Calculated properties

Calculations on Sr2PtZn (P21/m) with r2SCAN+SOC yield an electronic density of states near the Fermi level (within about 0.2 eV) of 0.520 states/eV per atom. Calculations on substitutional Cr on the Ge site in A15 V<sub>3</sub>Ge (Pm-3n) (Cr doping level: 25%) with DFT (LDA) yield an electronic density of states near the Fermi level (within about 0.4 eV) of 1.096 states/eV per atom. With DFT-PBEsol, we obtain for Sc<sub>3</sub>NiAl<sub>5</sub> (10-10) (P-62m) (t<sub>film</sub> = 17.3 Å) a calculated bandgap of 0.0 eV. With DFT (LDA), we obtain for Zn<sub>3</sub>S<sub>2</sub>Se (10-10) (P31m) (t<sub>film</sub> = 17.3 Å) an ionization potential (IP) of 5.9 eV. Calculations on CuHgSI (010) (Pna2<sub>1</sub>) (t<sub>film</sub> = 4.2 Å) with r2SCAN+SOC (remark: doubtful: it includes the strain energy of another functional's geometry) yield a surface energy σ of 0.2 J m⁻². With rev-vdW-DF2, we obtain for KSrRhH<sub>6</sub> (110) (F-43m) (t<sub>film</sub> = 10.8 Å) (remark: doubtful: it includes the strain energy of another functional's geometry) a surface energy σ of 0.5 J m⁻². Calculations on ScMnFe<sub>4</sub> (F-43m) with hybrid DFT (HSE06) yield an E<sub>f</sub> of 0.0 eV atom⁻¹. Calculations on Rb<sub>4</sub>SSe (P4/mmm) with DFT-PBEsol yield an elastic stiffness coefficient c<sub>33</sub> of 29.14 GPa, an elastic stiffness coefficient c<sub>44</sub> of 6.46 GPa, a polycrystalline Poisson's ratio ν (Hill average) of 0.302, a polycrystalline longitudinal elastic wave velocity v<sub>l</sub> of 2.895 km/s, a v<sub>t</sub> (polycrystal) of 1.541 km/s and an elastic-constant Debye temperature T<sub>D</sub> of 150.3 K. Calculations on Ni<sub>3</sub>AgAl<sub>4</sub> (P4/mmm) with hybrid DFT (HSE06) yield an electronic density of states near the Fermi level (within about 0.4 eV) of 0.260 states/eV per atom. With DFT (r2SCAN), we obtain for LiO (Pnma) a calculated bandgap of 2.7 eV. When LiO (P63/mmc) is measured, the optical gap is 3.0 eV (powder, 295 K, UV/Vis diffuse reflectance). With DFT (r2SCAN), we obtain for InGa<sub>5</sub>NP<sub>4</sub>As (R3) an E<sub>f</sub> of -0.4 eV atom⁻¹. Calculations on MgZr<sub>5</sub>Zn<sub>4</sub> (P4/mmm) with AM05 (remark: doubtful: it includes the strain energy of another functional's geometry) yield an E<sub>f</sub> of -0.2 eV atom⁻¹. With DFT-PBEsol, we obtain for Co4Pt (I4/m) a calculated bandgap of 0.0 eV. Calculations on substitutional Si on the Ga site (site 2 of 2) in Ag<sub>12</sub>Ga<sub>3</sub>Sn (P4/mmm) (1-in-6 replacement) with MACE-MPA-0 (machine-learned potential) yield a substitution energy of 0.8 eV. Calculations on SrPtGe (P2<sub>1</sub>3) with HISS yield an electronic density of states near the Fermi level (within about 0.4 eV) of 0.184 states/eV per atom. With hybrid DFT (HSE06), we obtain for a film, in (10-10) orientation, of Y<sub>3</sub>Rh<sub>2</sub>Au<sub>3</sub> (approximately 12 Å thick, indexed in the unit cell of the ordered structure) an electron work function of 3.3 eV. Calculations on NbAu<sub>2</sub>Ag (R3m) with DFT-PBEsol yield an E<sub>f</sub> of 0.0 eV atom⁻¹. Calculations on CsYMnBr<sub>6</sub> (11-20) (P312) (t<sub>film</sub> = 3.5 Å) with hybrid DFT (HSE06) yield a calculated bandgap of 4.4 eV. Calculations on MgPtIn (I4mm) with rev-vdW-DF2 yield an electronic density of states near the Fermi level (within about 0.2 eV) of 0.298 states/eV per atom and a mean magnitude of the group velocity on the Fermi surface of 8.739 10⁵ m/s. Calculations on TaMo<sub>2</sub>Si<sub>4</sub> (Amm2) with DFT-PBEsol yield an E<sub>f</sub> of -0.5 eV atom⁻¹. Calculations on CaMgCu (P4/nmm) with hybrid DFT (HSE06) yield an electronic density of states near the Fermi level (within about 0.4 eV) of 0.481 states/eV per atom, a polycrystalline shear modulus in the Voigt-Reuss-Hill approximation of 21.08 GPa, a VRH Young's modulus of 53.05 GPa, an elastic stiffness coefficient c<sub>11</sub> of 59.47 GPa, an elastic stiffness coefficient c<sub>12</sub> of 25.88 GPa and an elastic stiffness coefficient c<sub>13</sub> of 25.89 GPa. With DFT (r2SCAN), we obtain for substitutional In on the Sn site (site 1 of 2) in MgGeSn<sub>2</sub>O<sub>6</sub> (R3) (1-in-8 replacement) a substitution energy of 0.3 eV. With TASK, we obtain for Tl<sub>2</sub>HgGeTe<sub>4</sub> (I-42m) a calculated bandgap of 0.9 eV. With BLYP, we obtain for CaRhN (110) (P4/mmm) (t<sub>film</sub> = 10.1 Å) an electronic density of states near the Fermi level (within about 0.2 eV) of 0.409 states/eV per atom. With vdW-DF3-opt1, we obtain for ZrCu<sub>9</sub>Zn<sub>2</sub> (C2/m) an electronic density of states near the Fermi level (within about 0.4 eV) of 0.484 states/eV per atom. Calculations on Cd substituting for La in La2W3O12 (C2/c) (1 in 4) with DD-r2SCANH yield a calculated occupied-unoccupied gap of 3.938 eV, a net spin magnetization integrated over the cell of 1 μB and a maximum local spin moment of 0.733 μB. Calculations on a neutral P-on-In antisite defect (next to 3 As and 1 P) in In<sub>4</sub>Ga<sub>2</sub>PAs<sub>5</sub> (C2) (36-atom cell, chemical potentials of the pure elements) with PET-OMAD-S (machine-learned potential) yield a formation energy of 1.7 eV. With optPBE-vdW, we obtain for Se substituting for Sb (site 1 of 3) in Ga7As4Sb3 (P1) (1 in 6) (remark: doubtful: it includes the strain energy of another functional's geometry) a substitution energy of -0.4 eV. Calculations on a 2D form of TiS<sub>2</sub> (C2/m) (4-layer) with DFT (r2SCAN) yield an ionization potential (IP) of 6.0 eV. Calculations on MgSnO<sub>3</sub> (Cmcm) with DFT-PBEsol yield an E<sub>f</sub> of -2.1 eV atom⁻¹. Calculations on a (100)-oriented surface of stishovite (SiO<sub>2</sub>) (P4<sub>2</sub>/mnm) (t<sub>film</sub> = 10.5 Å) with HSE06@PBE yield an ionization potential (IP) of 10.0 eV. As measured, SiO2 (amorphous) has an ionisation energy of 9.4 eV. With DFT-PBEsol, we obtain for substitutional Ag on the Rh site (4-fold site) in La<sub>2</sub>Rh<sub>3</sub>CuAl<sub>4</sub> (P-4m2) (1-in-12 replacement) a substitution energy of 1.2 eV.